Computed values

According to PBEsol, GeSiO$_4$ (No. 7) has a lattice parameter a of 5.029 Å, a unit-cell edge length b of 5.111 Å, a c-axis lattice parameter of 8.634 Å, a ρ of 3.029 g/cm³, a mean distance to the closest neighbouring atom of 1.649 Å and an angle β between the conventional lattice vectors a and c of 125.5 °. At the PBE level, In$_\text{Cd}$ in defect chalcopyrite Al$_2$CdTe$_4$ (1 out of 5) shows a lattice parameter a of 6.320 Å, a c-axis lattice parameter of 11.90 Å, a mean distance between the dopant and its 4 nearest neighbours of 2.983 Å and a relative variation of the volume per atom of 1.137 %. In the lab, SnNi2Sc2 (P4/mbm) shows a = 7.093, c = 3.38 Å (diffraction). At the PBE level, SnNi$_2$Sc$_2$ (No. 127) shows a lattice parameter a of 7.115 Å, a c-axis lattice parameter of 3.403 Å, a ρ of 6.285 g/cm³, a mean distance to the closest neighbouring atom of 2.630 Å and a minimum interatomic distance of 2.480 Å. At the r2SCAN level, Al substituting for Cd (site 2 of 4) in Cd4Se3Te (P3m1) (1 in 16) shows a lattice parameter a of 4.410 Å, a c-axis lattice parameter of 14.46 Å, a mean distance between the dopant and its 4 nearest neighbours of 2.588 Å and a relative variation of the volume per atom of -0.035 %. At the LDA level, As$_\text{Se}$ (site 2 of 2) in Zn$_4$CdS$_3$Se$_2$ (No. 8) (1 out of 6) shows a lattice parameter a of 6.696 Å, a unit-cell edge length b of 3.866 Å, a c-axis lattice parameter of 16.25 Å, a mean distance between the dopant and its 4 nearest neighbours of 2.361 Å and a relative variation of the volume per atom of -0.280 %. At the PBEsol level, AlYN$_2$ (No. 156) shows a lattice parameter a of 3.459 Å, a c-axis lattice parameter of 5.436 Å, a ρ of 4.241 g/cm³, a mean distance to the closest neighbouring atom of 1.977 Å and a minimum interatomic distance of 1.857 Å. At the PBE level, Al substituting for Pb in Rb2PbO3 (Cmc21) (1 in 6) shows a lattice parameter a of 11.00 Å, a unit-cell edge length b of 7.563 Å, a c-axis lattice parameter of 6.011 Å, a mean distance between the dopant and its 5 nearest neighbours of 1.898 Å and a relative variation of the volume per atom of -2.525 %. According to PBE, Sn substituting for Zn in MgZnO2 (P-4m2) (1 in 8) has a lattice parameter a of 3.309 Å, a c-axis lattice parameter of 4.624 Å, a mean distance between the dopant and its 4 nearest neighbours of 2.236 Å and a relative variation of the volume per atom of 3.348 %. Measurements on LaCoO3 (R-3c) find a = 5.445, c = 13.093 Å (perovskite) and a density of 7280 kg/m³ (298 K, theoretical density from lattice constants). At the LDA level, rhombohedral lanthanum cobaltite shows a lattice parameter a of 5.351 Å, a c-axis lattice parameter of 12.72 Å, a ρ of 7.767 g/cm³, a mean distance to the closest neighbouring atom of 1.993 Å and a mean bond length at the La site for 9-fold coordination of 2.553 Å. At the PBE+D3(BJ) level, Ta$_\text{Mo}$ in MoWNb$_2$S$_8$ (No. 25) (1 out of 4) shows a lattice parameter a of 3.241 Å, a unit-cell edge length b of 11.95 Å, a c-axis lattice parameter of 5.623 Å, a mean distance between the dopant and its 6 nearest neighbours of 2.454 Å and a relative variation of the volume per atom of 0.613 %. In the lab, RuAs2 (Pnnm) shows a = 5.41, b = 6.17 Å (on the paper's own axes). At the PBEsol level, marcasite-type RuAs2 (Pnnm) shows a lattice parameter a of 5.433 Å, a unit-cell edge length b of 6.171 Å and a c-axis lattice parameter of 2.966 Å. At the r2SCAN+D3(BJ) level, Sb substituting for W in NbWSe4 (P-6m2) (1 in 4) shows a lattice parameter a of 3.471 Å, a c-axis lattice parameter of 12.79 Å, a mean distance between the dopant and its 6 nearest neighbours of 2.699 Å and a relative variation of the volume per atom of 4.599 %.